Computed values

Eu4As2O in I4/mmm, tetragonal by HSE06 -> calculated bandgap energy 0.00 eV
Mn3FeB4 in Pm, monoclinic by PBE -> calculated bandgap energy 0.00 eV
Sc5As3P in Cmcm, orthorhombic by r²SCAN -> calculated bandgap energy 0.00 eV
Pd3BrCl5 in P-1, triclinic by HSE06 -> calculated bandgap energy 1.93 eV
K6Po2Te in I4/mmm, tetragonal by r²SCAN+rVV10 -> calculated bandgap energy 2.07 eV
Lu2MgZrO6 in P21/c, monoclinic by HSE06 -> calculated bandgap energy 6.46 eV
LaCoSiH in P4/nmm, tetragonal by r²SCAN -> calculated bandgap energy 0.00 eV
BiTeI (bismuth tellurium iodide) in P63mc, hexagonal by HSE06+D3 -> calculated bandgap energy 1.59 eV [experiment: BiTeI (P3m1): band gap = 0.38 eV]
Cs3AuO3 in C2/m, monoclinic by HSE06 -> calculated bandgap energy 3.31 eV
As2S in P21/m, monoclinic by HSE06 -> calculated bandgap energy 0.33 eV
Sr3SnSe4 in P4/mmm, tetragonal by HSE06 -> calculated bandgap energy 1.00 eV
spinel magnesium thioaluminate by HSEsol -> calculated bandgap energy 3.41 eV [experiment: MgAl2S4 (Pnma): band gap = 4.33 eV (single crystal, 13 K, optical absorption)]